First-principles data

orthorhombic OsB2 (Pmmn), under an applied pressure of 1.5 GPa; DFT-r2SCAN; electron-phonon coupling constant λ 0.482; electron mean free path at 300 K 6.924 nm; vs experiment: OsB2 (orthorhombic, Pmmn) at ambient pressure: electron–phonon coupling constant 0.41 (ceramic, by McMillan's formula, heat capacity and Tc)
VW (Amm2); DFT-r2SCAN; electron-phonon coupling constant λ 0.547; electron mean free path at 300 K 6.240 nm
Cu7In (Fm-3m); DFT-r2SCAN; electron-phonon coupling constant λ 0.206; electron mean free path at 300 K 22.65 nm
SrCa3Ag (Pm-3m); DFT-r2SCAN; electron-phonon coupling constant λ 0.191; electron mean free path at 300 K 12.15 nm